Simulation summary

tetragonal cadmium phosphide; SCAN; length of lattice vector a: 8.762 Å; lattice parameter c: 12.294 Å; vs measured: a = 8.746 Å (tetragonal, 300 K)
K2AgVS4 [Fddd]; MS2; length of lattice vector a: 5.754 Å; cell parameter along the b axis: 13.059 Å; lattice parameter c: 22.383 Å; vs measured: a = 5.807, b = 12.939, c = 22.296 Å (diffraction, on the paper's own axes)
geikielite (MgTiO3) [R-3]; r²SCANh; length of lattice vector a: 5.040 Å; lattice parameter c: 13.843 Å; vs measured: a = 5.054, c = 13.905 Å (geikielite, powder, 298 K, after cooling from 890 C, X-ray diffraction)
Cu$_2$La [P6/mmm]; MS2; length of lattice vector a: 4.273 Å; lattice parameter c: 3.810 Å; vs measured: a = 4.346, c = 3.807 Å (diffraction)
AuBe5-type Ni$_5$Zr [F$\bar{4}$3m]; RPBE; length of lattice vector a: 6.763 Å; vs measured: a = 6.71 Å (powder X-ray diffraction)
hcp thallium; revTPSS; length of lattice vector a: 3.463 Å; lattice parameter c: 5.514 Å; vs measured: a = 3.45, c = 5.52 Å (α, hexagonal)
L21 MnRu$_2$Ge; DFT-PBEsol; length of lattice vector a: 5.928 Å; vs measured: a = 5.985 Å (powder)
TiRu$_2$Ge [Fm$\bar{3}$m]; HSE06+D3; length of lattice vector a: 5.939 Å; vs measured: a = 6.034 Å (polycrystal, 300 K, powder X-ray diffraction)
CdSr$_2$Ge$_2$OS$_6$ [P$\bar{4}$2$_1$m]; PBE+D3; length of lattice vector a: 9.617 Å; lattice parameter c: 6.180 Å; vs measured: a = 9.592 Å (tetragonal)
beta-ferrous sulfate; AM05; length of lattice vector a: 8.730 Å; cell parameter along the b axis: 6.685 Å; lattice parameter c: 4.851 Å; vs measured: a = 8.704, b = 6.801, c = 4.787 Å (293 K, diffraction, on the paper's own axes)
Sn$_5$Ba [P6/mmm]; DFT-r2SCAN; length of lattice vector a: 5.395 Å; lattice parameter c: 7.233 Å; vs measured: a = 5.368, c = 7.097 Å (hexagonal, AlB2-derived variant, 300 K, powder x-ray diffraction with Si internal standard)
rhombohedral bismuth triiodide; MS2; length of lattice vector a: 7.673 Å; lattice parameter c: 21.948 Å; vs measured: a = 7.5, c = 20.65 Å (DO5)
beta-PbO2 [P42/mnm]; DFT-r2SCAN; length of lattice vector a: 4.985 Å; lattice parameter c: 3.405 Å; vs measured: a = 4.97, c = 3.4 Å (tetragonal)
hexagonal Laves phase Al$_2$Hf; r²SCAN+D3; length of lattice vector a: 5.208 Å; lattice parameter c: 8.603 Å; vs measured: a = 5.25, c = 8.68 Å
Na2MnGe2Se6 [I4/mcm]; r²SCAN0; length of lattice vector a: 7.974 Å; lattice parameter c: 19.104 Å; vs measured: a = 7.772, c = 19.077 Å (153 K, diffraction)
Ag$_2$KPS$_4$ [I$\bar{4}$2m]; DFT-r2SCAN; length of lattice vector a: 6.628 Å; lattice parameter c: 8.257 Å; vs measured: a = 6.647, c = 8.169 Å (diffraction)
tetragonal red lead; LAK; length of lattice vector a: 9.026 Å; lattice parameter c: 6.738 Å; vs measured: a = 8.811, c = 6.563 Å (minium, tetragonal, 298 K, neutron powder diffraction)
CdYCsSe$_3$ [Cmcm]; vdW-DF-cx; length of lattice vector a: 4.224 Å; cell parameter along the b axis: 15.772 Å; lattice parameter c: 11.004 Å; vs measured: a = 4.239, b = 15.819, c = 11.064 Å (153 K, diffraction, on the paper's own axes)
zinc-blende indium antimonide; revPBE+D3; length of lattice vector a: 6.520 Å; vs measured: a = 6.479 Å (298 K)
InTiNi$_2$ [Fm$\bar{3}$m]; optB88-vdW; length of lattice vector a: 6.112 Å; vs measured: a = 6.098 Å (X-ray diffraction)
titanium aluminum carbide 312 (Ti$_3$AlC$_2$) [P6$_3$/mmc]; rev-vdW-DF2; length of lattice vector a: 3.068 Å; lattice parameter c: 18.561 Å; vs measured: a = 3.07, c = 18.58 Å (polycrystal)
Mn$_2$CaO$_4$ [Pbcm]; DFT-PBE; length of lattice vector a: 3.237 Å; cell parameter along the b axis: 10.041 Å; lattice parameter c: 9.701 Å; vs measured: a = 3.158, b = 9.992, c = 9.674 Å (orthorhombic postspinel, 300 K, Pbcm setting, powder XRD, on the paper's own axes)
orthorhombic lanthanum indate; AM05; length of lattice vector a: 5.944 Å; cell parameter along the b axis: 8.230 Å; lattice parameter c: 5.703 Å; vs measured: a = 5.722 Å (orthorhombic perovskite, a, setting, on the paper's own axes)
D024 TiPd3 [P63/mmc]; AM05; length of lattice vector a: 5.463 Å; lattice parameter c: 8.923 Å; vs measured: a = 5.489, c = 8.964 Å (DO24)